DFT results

* SnSiO4 (I-4): DFT (PBEsol) C33 33.69 GPa, C44 11.64 GPa, Poisson's ratio from the Hill-averaged bulk and shear moduli 0.228, longitudinal sound velocity v_l (polycrystalline) 3.324 km s⁻¹, S-wave velocity of the polycrystalline material 1.973 km s⁻¹, Debye temperature derived from elastic moduli 248.8 K
* tetragonal NiAgIn4 (#97), ε_biax = +1% in the (001) plane, all other strains zero: DFT (PBE) mean nearest-neighbor separation 2.857 Å, shortest In–neighbor distance in the first coordination shell 2.917 Å, distance from In to its farthest first-shell neighbor 3.642 Å
* orthorhombic GaAl2N3 (#71): PET-MAD-S 1.6 (machine-learned potential) (remark: without LO-TO splitting) highest Γ-point phonon frequency 649 1/cm
* trigonal Zn3S2Se (#156), ε_biax = -3% in the (0001) plane: Stillinger-Weber (force field) strain energy 17.65 meV atom⁻¹, average in-plane stress (tensile positive) -5.106 GPa
* YH3O3 (P63): B3LYP calculated band gap 6.30 eV
* NiAl2 (Immm), +3.6% shear strain between [010] and [001]: DFT (PBE) near-Fermi-level density of states (DOS, window half-width ≈ 0.2 eV) 0.275 states/eV per atom, average Fermi velocity 7.555 10⁵ m/s, strain energy 5.886 meV atom⁻¹, shear stress σ_s 3.883 GPa
* tetragonal SiO2 (#141): HSE06 hybrid DFT calculated lowest direct band-gap energy E_dir 8.882 eV; vs lab value: SiO2 (P42/mnm): optical gap = 8.75 eV (single crystal, 290 K, optical absorption threshold)
* tetragonal HfSiO4 (#113): DFT (PBEsol) enthalpy of formation -3.08 eV/atom; vs lab value: HfSiO4 (I41/amd): formation enthalpy = -2050 kJ/mol (powder, 298 K, drop solution calorimetry)
* 4H-SnS2: PBE+D3(BJ) enthalpy of formation -0.53 eV/atom; vs lab value: SnS2 (P-3m1): formation enthalpy = -153.6 kJ/mol (298 K)
* macedonite (PbTiO3): DFT-LDA atomic volume 12.1 Å³/atom; vs lab value: volume = 12.68 Å³/atom (298 K, diffraction)
* Ga5BAs6 (P3m1): rev-vdW-DF2 atomic volume 21.8 Å³/atom
* trigonal Rb2PdC2 (#164), ε_biax = +0.75% in the (0001) plane: DFT (PBE) softest optical mode frequency at q = 0 (negative if unstable) 36.77 1/cm, mean high-frequency relative permittivity 5.055, long-wavelength refractive index n_∞ averaged over polarisation directions 2.248